{"formula": "Ga2AlAs3", "sg": "P31m", "case": "(10-10)-oriented surface, 12.0 Å thick film", "xc": "PET-MAD-S 1.6 (machine-learned potential)", "surface energy [J/m2]": 0.69}
{"formula": "ZnN2H4Te", "sg": "P2_1", "case": "neutral hydrogen vacancy defect (site 3 of 4), 32-atom simulation cell", "xc": "LDA", "remark": "doubtful: differences from other cells or methods may come from unequal k-meshes, smearings or other settings", "largest spin moment on one atom [μB]": 0.586}
{"formula": "CdZn2Te3", "sg": "Imm2", "case": "(010)-oriented surface, 6.6 Å thick film", "xc": "r²SCAN+D4", "ionization energy [eV]": 5.47}
{"formula": "HfTi2TaN4", "sg": "P3m1", "case": "niobium-for-tantalum substitution (site 2 of 2), x_Nb = 25%", "xc": "HSE06", "density of states within about 0.4 eV of the Fermi level [states/eV per atom]": 0.282}
{"formula": "RuBiO4", "sg": "P2_1/c", "case": "(001)-oriented surface, 11.0 Å thick film", "xc": "HSE06", "computed band gap [eV]": 0.00}
{"formula": "FeIr3", "sg": "P4/mmm", "xc": "GGA-PBEsol", "lattice constant a [Å]": 3.767, "lattice constant c [Å]": 3.765}
{"formula": "HoVO4", "sg": "I4_1/amd", "case": "(110)-oriented surface, 10.0 Å thick film", "xc": "HSE06", "computed band gap [eV]": 4.24, "experiment": "bulk HoVO4 (I41/amd): band gap = 3.79 eV (optical absorption)"}
{"formula": "CoNi3Cu2Al6", "sg": "Amm2", "case": "gallium-for-aluminum substitution (next to 6 Al, 2 Cu and 6 Ni), substitution level 1/12", "xc": "SevenNet-l3i5 (machine-learned potential)", "substitution energy [eV]": 0.53}